Simulation summary

DD-RSH-CAM run on C4H3P3 [Pc] finished: calculated VBM–CBM gap = 3.67 eV
PET-OMAD-S (machine-learned potential) run on B5AlN4P2 [R3] finished: Hill shear modulus = 133.0 GPa, E_VRH = 315.4 GPa, elastic stiffness coefficient c11 = 519.5 GPa, elastic stiffness coefficient c12 = 126.8 GPa, elastic stiffness coefficient c13 = 69.16 GPa, elastic stiffness coefficient c33 = 170.6 GPa
DFT (PBEsol) run on CoPTe [P213] finished: bulk modulus B = 142 GPa
DFT (r2SCAN) run on GaAl5P5Sb [P3m1] finished: calculated direct gap E_g,dir = 0.524 eV
DFT (PBEsol) run on Ga2Al6N4Sb3As [Cm], +1.5% [010] uniaxial strain finished: V/N = 18.2 Å³ per atom
hybrid DFT (HSE06) run on CdHg3STe3 [Amm2], +2% equibiaxial strain in (001), other strain components zero finished: calculated VBM–CBM gap = 0.00 eV
hybrid DFT (HSE06) run on SnSi3 [Pmmn] finished: calculated direct gap E_g,dir = 1.006 eV
hybrid DFT (HSE06) run on FePtNi3 [Imm2], on the lattice of FeCoNi3 finished: net spin moment = 1.14 μ_B/atom
DFT (PBEsol) run on Al2W5 [R-3m] finished: lowest zone-center optical phonon frequency (negative if imaginary) = 102.7 1/cm
hybrid DFT (HSE06) run on Ca3CrO6 [R3] finished: absorption edge at α = 10 μm⁻¹ = 2.258 eV, spectral reflectance at 589 nm = 28.62 %, n at 589 nm = 3.297, Im(ñ) at 589 nm = 0.105, n at 193 nm = 1.494, Im(ñ) at 193 nm = 1.324
DFT (r2SCAN) run on B20-type manganese monogermanide, ε_biax = +2% in the (111) plane finished: density of electronic states g(E) within roughly 0.2 eV on either side of the Fermi level = 0.554 states/eV per atom, near-E_F spin polarization = -12.51 %, largest single-site spin moment (m_max) = 3.007 Bohr magnetons [experimental value: unstrained MnGe (B20 cubic, P213): ordered moment = 1.83 μB (for Mn, 10 K, neutron powder diffraction)]
TASK run on MgHg2Be2Se5 [I-4m2] finished: calculated direct gap E_g,dir = 1.856 eV
GLLB-SC run on α-krypton(II) fluoride, at 1 GPa (remark: doubtful: the differences between the cells may be largely numerical noise or rounding) finished: m_h* (harmonic average over directions) = 2.760 mₑ
DFT (PBEsol) run on Co4NiPt4Cu [Cm], at 1.5 GPa finished: cell length a = 15.83 Å, b = 2.647 Å, c = 6.185 Å, density ρ = 15.06 g cm⁻³, mean NN distance = 2.482 Å, distance from nickel to the closest atom in its first coordination shell = 2.522 Å
DD-RSH-CAM run on Cs2SnCl5Br [I4mm] finished: calculated direct gap E_g,dir = 5.292 eV
DFT (PBEsol) run on RuNi2AgCu4 [R-3m] finished: formation energy per atom = 0.24 eV per atom
rev-vdW-DF2 run on MnC18N5H16O4 [P-1], +4.5% [001] uniaxial strain finished: net spin moment = 0.09 μ_B/atom
PET-OMat-S (machine-learned potential) run on PbAuBiSe3 [P21/m] finished: formation energy per atom = -0.31 eV per atom
DFT (r2SCAN) run on cadmium metaborate [Cccm] (remark: doubtful) finished: m_h* (harmonic average over directions) = 1.747 mₑ
MACE-MPA-0 (machine-learned potential) run on CaCuOS [P63mc] finished: formation energy per atom = -1.58 eV per atom
DFT (PBEsol) run on CdZnTe2 [P-4m2], +3% [110] uniaxial strain finished: V/N = 31.2 Å³ per atom
DFT (PBEsol) run on Mg5AgIn [P4/mmm] finished: formation energy per atom = -0.12 eV per atom
HSE12s run on Ta3Mo5 [P4/mmm] finished: calculated VBM–CBM gap = 0.00 eV
DFT (r2SCAN) run on Ti5Al2CN2 [R-3m] finished: formation energy per atom = -1.24 eV per atom
DFT (r2SCAN) run on SrAuAs [P-6m2], ε_biax = +1.2% in the (0001) plane finished: cell length a = 4.506 Å, c = 4.343 Å, density ρ = 7.820 g cm⁻³, mean NN distance = 2.864 Å, distance from gold to the closest atom in its first coordination shell = 2.601 Å, maximum first-shell Au–neighbour separation r_max = 2.601 Å
r2SCAN+D3(BJ) run on 1T-tantalum(IV) telluride [P-3m1] finished: formation energy per atom = -0.38 eV per atom
DFT (PBEsol) run on La4Ir3Cu [Pmm2] finished: formation energy per atom = -0.54 eV per atom
vdW-DF3-opt2 run on Hf5Al4 [P63/mcm] finished: formation energy per atom = -0.31 eV per atom
HSE06+D3(BJ) run on C18H14O2Te2 [P-1] (remark: doubtful: it includes the strain energy of another functional's geometry) finished: formation energy per atom = 0.05 eV per atom
DFT (PBEsol) run on Zn5S2SeTe2 [Cm] finished: electron band mass = 0.11 mₑ
SCAN+rVV10 run on C18H10Br2N2O4 [P21/c], at 2 GPa finished: V/N = 9.8 Å³ per atom [experimental value: C18H10Br2N2O4 (P21/c) at ambient pressure: volume = 11.17 Å³/atom (298 K, diffraction)]
DFT (r2SCAN) run on A15 Cr3Ru finished: formation energy per atom = 0.29 eV per atom